We ran r2SCAN+rVV10 on the (010) surface of RhH3 [Cmcm] and found that its surface energy σ is 0.21 J/m².
We ran DFT (r2SCAN) on AcN [P63mc] and found that its shear modulus G is 18 GPa and its Young's modulus (Y) is 50.2 GPa.
We ran DD-r2SCANH with spin-orbit coupling on RbNaMgCl4 [P21/c] and found that its offset of the lowest direct gap above the band gap computed with DD-r²SCANH is 0.00 eV.
We ran DFT (r2SCAN) on IrLaB [P42/mmc] and found that its net spin moment is 0.00 μB/atom.
When Mg3B4O [R-3m] is calculated with isotropic Eliashberg theory in PBEsol, the superconducting Tc within the isotropic approximation to Eliashberg theory is 9.9 K.
We ran hybrid DFT (HSE06) on TeS2O8 [C2/c] and found that its calculated lowest direct bandgap is 5.13 eV and its calculated electronic band gap Eg with SOC included is 5.04 eV.
When Be2Cu5Si2BS10 [I-4] is calculated with DFT (r2SCAN), the net spin moment is 0.00 μB/atom.
When NbSnBaRbO6 [F-43m] is calculated with DFT (r2SCAN), the formation energy is -2.59 eV atom⁻¹.
When Ti4GaLa5O17 [Pnnm] is calculated with an independent-particle absorption spectrum (r2SCAN, shifted to HSE06's gap), the calculated blueshift of the optical absorption onset from the electronic band gap is 0.34 eV, the birefringence Δn at 589 nm is 0.037 and the index of refraction at 589 nm is 2.22.
In experiments on Ti(SeO3)2 (P21/c), the volume is 13.75 Å³/atom (diffraction). When Ti(SeO3)2 [P21/c] is calculated with r2SCAN+rVV10, the mean atomic volume is 14.1 A^3/atom.
We ran at 0 K, r2SCAN on RbTaO3 [R3m] and found that its largest clamped electro-optic coefficient is 46.49 pm/V, its max. n³r^S/ε (ε parallel to the field) is 10.75 pm/V and its maximum clamped electro-optic figure of merit n³r is 481.5 pm/V.
We ran r2SCAN with independent particles and HSE06's gap, where absorption reaches 1 per μm on In2GaSiS3 [P-3m1] and found that its E(α = 1 μm⁻¹) is 1.67 eV.